According to DFT (PBEsol), InAs (P63mc) (on the lattice of InSb) has a compression modulus of 17 GPa. In experiments on unstrained InAs (F-43m), the bulk modulus is 58 GPa (300 K).

At the HSE06 hybrid DFT level, Zr7AlN2 (Fm-3m) shows a softest optical mode frequency at q = 0 (negative if unstable) of 71.64 cm^-1.

According to PET-OMat-S (machine-learned potential), AlB2-type B₂Pu (uniaxial strain ε = +2% along [0001]) (remark: not the ground state) has a cell volume per atom of 11 Å^3/atom. In the lab, unstrained B2Pu (P6/mmm) shows a volume of 11.38 Å³/atom (diffraction).

According to SCAN, Ba3BiO (Pm-3m) has an electronic density of states near the Fermi level (within about 0.2 eV) of 0.517 states/eV per atom.

At the HSE06+D3(BJ) level, 1T-Te₂Zr (uniaxial strain ε = -2% along [112̄0]) shows a calculated bandgap of 0.0 eV.

At the optB88-vdW level, Sn7S2Se2Te3 (R-3m) (remark: doubtful: it includes the strain energy of another functional's geometry) shows an E_form of -0.5 eV/atom.

At the r2SCAN+rVV10 level, Ge₂SeTe (#31) ((010)-plane biaxial strain: +1.2%) shows an a of 4.023 angstrom, a b of 11.32 angstrom, a unit-cell parameter c of 4.678 angstrom, a volumetric mass density of 5.485 g/cm³, a mean nearest-neighbour (NN) spacing of 2.642 angstrom and a minimum distance from Ge to its nearest neighbors of 2.538 angstrom.

At the r2SCAN meta-GGA level, Ag₄AlSc₅ (#123) ((100)-plane biaxial strain: -0.75%) shows an electronic density of states near the Fermi level (within about 0.2 eV) of 0.658 states/eV per atom, an E(ε) − E(0) of 0.531 meV atom⁻¹ and a mean in-plane stress (negative in compression) of -0.628 GPa.

At the DFT (PBEsol) level, BeZn2Te2Se (Cm) shows a cell volume per atom of 24 Å^3/atom.

According to r2SCAN meta-GGA, FeMg₄Nb₄Ni₄Ru₃ (#215) has an electronic density of states near the Fermi level (within about 0.4 eV) of 0.727 states/eV per atom.

According to HSE12s, Pt₂Si₆Ti (#164) has an electronic density of states near the Fermi level (within about 0.2 eV) of 0.334 states/eV per atom.

According to HSE06 hybrid DFT, Pb₂SeTe (#31) (cell parameters taken from Sn₂SeTe) has a calculated minimum vertical band gap of 0.534 eV. Experimentally, unstrained PbSe0.5Te0.5 (alloy, Fm-3m) has a band gap of 0.3 eV (300 K, optical gap).

At the DFT (PBEsol) level, MnPt₁₅ (#221) shows an electronic density of states near the Fermi level (within about 0.4 eV) of 1.020 states/eV per atom, a DOS spin polarization near EF of 3.23 % and a largest on-site spin moment of 3.596 μB.

At the r2SCAN meta-GGA level, Cd₂Hg₂STe₃ (#156) ((0001)-plane biaxial strain: -1%) shows an a of 4.486 angstrom, a unit-cell parameter c of 14.93 angstrom, a volumetric mass density of 6.640 g/cm³, a mean nearest-neighbour (NN) spacing of 2.722 angstrom, a minimum distance from Hg to its nearest neighbors of 2.678 angstrom and a distance from Hg to its farthest first-shell neighbor of 2.847 angstrom.

At the optB88-vdW level, SSe₃Sn₂ (#8) (ordered, space group Cm, 46% unlike pairs) (remark: doubtful: it includes the strain energy of another functional's geometry) shows an energy relative to the Cm ordering with 50% unlike pairs of 0.154 meV atom⁻¹.

At the RS-DDH level, Cs₂InSb (#11) (+1% strain along [010], no Poisson relaxation) shows a calculated minimum vertical band gap of 0.956 eV.

According to GW (G₀W₀@PBEsol), InTe (Pm-3m) (remark: doubtful: the k-mesh, or the interpolation on it, may be too coarse) has an electronic density of states near the Fermi level (within about 0.2 eV) of 0.571 states/eV per atom.

At the HSE06 hybrid DFT level, Ag₂In₂MgSr (#164) ((0001)-plane biaxial strain: +0.5%) shows an electronic density of states near the Fermi level (within about 0.2 eV) of 0.373 states/eV per atom, an E(ε) − E(0) of 0.506 meV atom⁻¹ and a mean in-plane stress (negative in compression) of 0.625 GPa.

At the r2SCAN meta-GGA level, AsBa₂CaN (#123) shows a volumetric mass density of 4.700 g/cm³, a mean nearest-neighbour (NN) spacing of 2.778 angstrom and a unit-cell parameter c of 4.813 angstrom.

At the SCAN level, Ba₂HfSe₄ (#139) (remark: doubtful: it includes the strain energy of another functional's geometry) shows an E_form of -2.0 eV/atom.

At the HSE06 hybrid DFT level, Hg₃Pb₂Rb₂S₈ (#2) shows a calculated bandgap of 2.0 eV.

At the DFT-LDA level, CuPSSi (#160) shows an E_form of -0.4 eV/atom.

At the r2SCAN meta-GGA level, SrIrFe (Imma) shows a cell volume per atom of 19 Å^3/atom.

At the DFT-LDA level, S₂Sn (#166) (uniaxial strain ε = -1.2% along [11̄00]) shows a cell volume per atom of 22 Å^3/atom.

According to Stillinger-Weber (force field), CdHg₃Te₄ (#160) has a second-order elastic constant C44 of 14.12 GPa, a polycrystalline Poisson's ratio ν (Hill average) of 0.335, a longitudinal sound speed in the polycrystalline material of 2.900 km s⁻¹, a transverse elastic wave velocity in the polycrystal of 1.444 km s⁻¹ and an elastic-constant Debye temperature TD of 149.3 K.

At the r2SCAN meta-GGA level, YCu2O4 (I41/a) shows a net spin moment of 0.1 Bohr magnetons per atom.

At the DFT (PBEsol) level, ErCoC (P42/mmc) (-0.8% uniaxial strain along [100]) shows a cell volume per atom of 14 Å^3/atom.

At the r2SCAN meta-GGA level, Mo₃Ru₄ (#139) (cell parameters taken from W₄Mo₃) shows a mean nearest-neighbour (NN) spacing of 2.611 angstrom and an average distance from the Ru site to its 8 nearest neighbors of 2.786 angstrom.

At the HSE06 hybrid DFT level, AgF₆Ru (#163) shows an a of 5.586 angstrom, a unit-cell parameter c of 10.37 angstrom, a volumetric mass density of 3.825 g/cm³, a mean nearest-neighbour (NN) spacing of 1.936 angstrom, a minimum distance from F to its nearest neighbors of 1.857 angstrom and a distance from F to its farthest first-shell neighbor of 1.857 angstrom.

According to HSE06 hybrid DFT, C₂Y₃ (#166) has a cell volume per atom of 22 Å^3/atom.

At the DFT (PBEsol) level, GeIr₄La₂Pb₃ (#115) shows a cell volume per atom of 22 Å^3/atom.

According to HSE12, HgSe₃Te₃Zn₅ (#156) (under an applied pressure of 1 GPa) has a calculated minimum vertical band gap of 1.565 eV and a 50th-percentile optical transition energy of 5.879 eV.